DFT results

At the CHGNet 0.3.0 (machine-learned potential) level, indium phosphide (under biaxial strain of -1% in the (110) plane) shows a volume per atom of 26.3 Å³/atom. In the lab, unstrained InP (F-43m) shows a volume of 25.41 Å³/atom (diffraction). At the MS1 level, CdSc₃N (Pm3̄m, #221) shows a volume per atom of 18.0 Å³/atom. According to DFT-LDA, CaMgBiBr (R3̄m, #166) (remark: doubtful: it relaxed to a cell whose proportions differ from the given one's by over 8%) has a volume per atom of 28.4 Å³/atom. At the DFT (PBEsol) level, Sr₂CN₂I₂ (C2/m, #12) shows a volume per atom of 27.3 Å³/atom. According to DFT (PBEsol), gallium phosphide (Pa3̄, #205) has a volume per atom of 18.4 Å³/atom. In experiments on GaP (F-43m), the volume is 20.24 Å³/atom (diffraction). At the PET-OMat-S (machine-learned potential) level, dicobalt carbide (Pnnm, #58) (under biaxial strain of -2.25% in the (001) plane) shows a volume per atom of 8.9 Å³/atom. Experiment gives unstrained Co2C (Pnnm) a volume of 9.38 Å³/atom (diffraction). According to hybrid DFT (HSE06), In2B4As3N3 (P3m1) has a volume per atom of 12.3 Å³/atom. At the DFT (PBEsol) level, Zr3Ti3C4 (C2) shows a volume per atom of 13.4 Å³/atom.